Compound & Symmetry & Method & Remark & Result & lab value \\
\hline
Y3ScO6 & R3 & AK13 & doubtful & direction-averaged hole mass mh (harmonic mean) 2.811 m₀ & - \\
Cr3AgSe8 & C2/m & HSE06 hybrid DFT & - & net spin moment 0.30 μB per atom & - \\
calcium zirconium oxide & Cmcm & rigid-ion Morse (force field) & - & cell volume per atom 13.2 Å³ per atom & CaZrO3 (Pm-3m): volume 12.99 Å³/atom (diffraction) \\
MgO6Sn3Zn2 & Cmm2 & r2SCAN+D3(BJ) & - & formation energy per atom -1.50 eV atom⁻¹ & - \\